AgNO3 in P21212
functional: MACE-MPA-0 (machine-learned potential)
remark: doubtful: it relaxed to a cell whose proportions differ from the given one's by over 8%
energy relative to the R3c structure: 15.35 meV/atom

anti-Ruddlesden–Popper Ca4As2O in I4/mmm, on the lattice of Ca4P2O
functional: DD-RSH-CAM
calculated band gap: 2.0 eV

monoclinic Ca4Au2SbP in #10, in the Ca4Au2AsP lattice
functional: r²SCAN
lowest optical phonon at the zone centre (negative if imaginary): -45.11 cm⁻¹

cubic Na2LiMoF6 in #225
functional: AM05
volume: 13 Å³/atom

Sb2O2S in Pnnm
functional: GGA-PBEsol
remark: doubtful: the gap is so narrow that the bands may be inverted
electron effective mass: 0.20 m_e

BaCaOS in P63mc
functional: HSE
calculated band gap: 4.5 eV

rhombohedral TaSi3Ge4 in #160
functional: mBEEF
density of states within about 0.2 eV of the Fermi level: 0.531 states/eV per atom

tetragonal TlInTeS4 in #82
functional: r²SCAN
highest zone-centre vibration of the computed cell: 338.0 cm⁻¹
energy of mixing from In2TeS4 and Tl2TeS4 in the I4/m structure: 1.324 meV/atom

tetragonal HfPt2B2 in #139
functional: BEEF-vdW
remark: without LO-TO splitting
highest zone-center phonon: 872 cm-1

CrAg3S4 in P-43m
functional: PET-OMat-S (machine-learned potential)
lowest optical phonon at the zone centre (negative if imaginary): 38.10 cm⁻¹

SrCa5P3At3 in Cm, at 1.5 GPa
functional: LAK
calculated band gap: 2.2 eV

tetragonal scheelite BiVO4, (001) biaxial strain, ε∥ = +2%, ε⊥ = 0
functional: r²SCAN
remark: without LO-TO splitting
highest zone-center phonon: 805 cm-1
observed: unstrained BiVO4 (C2/c): highest zone-centre phonon = 831 cm⁻¹ (295 K, Raman scattering)

NiAs-type BaO in #194, +2% (10-10) biaxial strain
functional: r²SCAN
remark: without LO-TO splitting
highest zone-center phonon: 421 cm-1
observed: unstrained BaO (Fm-3m): highest zone-centre phonon = 146 cm⁻¹ (infrared TO mode)

BiSbSTe2 in C2/m
functional: BEEF-vdW
formation energy: -0.2 eV/atom

monoclinic Mg2Cd2ZnS5 in #8
functional: HSE
hole mass (harmonic mean over directions): 0.571 m_e
shear modulus (Hill average): 21.98 GPa
Young's modulus (Hill average): 58.94 GPa
highest zone-centre vibration of the computed cell: 358.4 cm⁻¹
Poisson's ratio (Hill average): 0.341
longitudinal speed of sound in a polycrystal: 5.044 km/s

monoclinic AgTaO3 in #12, -1.6% (010) biaxial strain
functional: PET-OMAD-S (machine-learned potential)
energy relative to the unstrained cell: 4.086 meV/atom
mean in-plane stress, positive in tension: -2.871 GPa